First-principles data

formula; symmetry; system; experiment; functional; remark; volume [Å³ per atom]
titanium tungsten nitride (Ti3WN2); Imma; -; -; optB88-vdW; -; 12
Pb2OSe; I-42d; -; -; HSE; -; 29
Pd3Ga intermetallic; Pm-3m; -; -; SCAN; -; 15
ordered Ga0.8Al0.2As; I-4m2; -; -; PET-OMAD-S (machine-learned potential); -; 23
NbAsP; P4/nmm; -; -; r²SCAN; -; 16
SbSe5; P2/m; -; -; GGA-PBEsol; -; 24
TaNb3C4; I4/mmm; -; -; N12; -; 11
Sr2CN2F2; P-3m1; under uniaxial strain of +1% in the [1-100] direction; -; optB88-vdW; -; 17
barium copper phosphide (BaCuP); P-6m2; -; -; PET-OMAD-S (machine-learned potential); -; 22
strontium oxide (SrO2); Cmcm; under uniaxial strain of +2.25% in the [001] direction; unstrained SrO2 (I4/mmm): volume 13.76 Å³/atom (diffraction); r2SCAN+D3(BJ); -; 17
Ga3Rh4Y2BC2; Amm2; -; -; GGA-PBEsol; -; 16
indium aluminum tungsten oxide (InAlWO6); P-31c; +2% (0001) biaxial strain; -; GGA-PBEsol; -; 11
AlGa2BN4; P-42m; -; -; LDA; -; 9
HfGaAl2 intermetallic; P4/mmm; -; -; HSE; -; 17
Li2ZnSiS2Se2; C2; -; -; MACE-MPA-0 (machine-learned potential); -; 21
rubidium beryllium phosphide (Rb4BeP2); R-3m; -; -; r²SCAN; -; 36
NH4Br; Imm2; -; NH4Br (P-43m): volume 10.67 Å³/atom (diffraction); PET-MAD-S 1.6 (machine-learned potential); -; 14
W3N; P6322; -; -; GGA-PBEsol; -; 13
Ni2AuGa; Cmmm; -; -; HSE; -; 13
LaPtGa3 intermetallic; I4mm; -; -; PET-OMAD-S (machine-learned potential); -; 20
HgAgNaSiSeTe3; P1; -; -; r²SCAN; -; 31
RaCd2Sb2; P-3m1; at 2 GPa; -; GGA-PBEsol; -; 31
4H-SnSe2; -; -; SnSe2 (P-3m1): volume 25.73 Å³/atom (diffraction); r2SCAN+rVV10; -; 26
BaMoSbO6; P312; -; -; r²SCAN; -; 16
Mn2OSe; I-42d; -; -; PET-OMat-S (machine-learned potential); not the ground state; 20
HfZn3 intermetallic; I4/mmm; -; -; rMS-RPBEl; -; 16
Zn2SnSiSbAs3; P1; -; -; r2SCAN+SOC; -; 25
TiPtSi; F-43m; -; -; r²SCAN; -; 17
MgPtPdAu intermetallic; Pmmm; -; -; EAM (force field); doubtful: it relaxed to a cell whose proportions differ from the given one's by over 8%; 17
ordered Hg0.25Zn0.75Te; R3m; -; -; PET-OMat-S (machine-learned potential); -; 31
HfTaAl2; Cmmm; -; -; MS1; -; 17
Mg3Cu2Zn; Cmmm; -; -; r²SCAN; -; 16